DFT results

crystal  symmetry  case  method  remark  result  measured
cubic HfPtSi  F-43m  +1% [001] uniaxial strain  SCAN  -  V/N 18.2 Å³/atom  unstrained HfPtSi (Pnma): volume = 15.91 Å³/atom (diffraction)
tetragonal SrAg2P2  I4/mmm  in the unit cell of SrPd2P2  PBEsol  -  ρλ product along [001] 38.67 10⁻¹⁶ Ω m²  -
WNi2  Cmcm  -  r2SCAN  without LO-TO splitting  top zone-centre optical mode 275 cm⁻¹  -
Hf2SnSe4Te2  P3m1  -  r2SCAN  -  DOS within ~0.2 eV of E_F 0.141 states/eV per atom  -
rhombohedral Ag5Pd  R32  -  HSE06  -  min. optical phonon freq. at Γ (imag. as negative) 69.82 cm⁻¹  -
tetragonal Cu2HgSnTe4  I-42m  -  PBEsol  without LO-TO splitting  top zone-centre optical mode 185 cm⁻¹  -
rhombohedral ZnSnCl6  R-3  in the unit cell of CdSnCl6  HSE06  -  theoretical smallest direct gap 2.895 eV  -
Heusler ZrPd2Al  -  +3% equibiaxial strain in (001), other strain components zero  EAM (force field)  -  total energy per atom referenced to zero strain 24.29 meV/atom; mean biaxial stress (tension positive) 6.363 GPa  -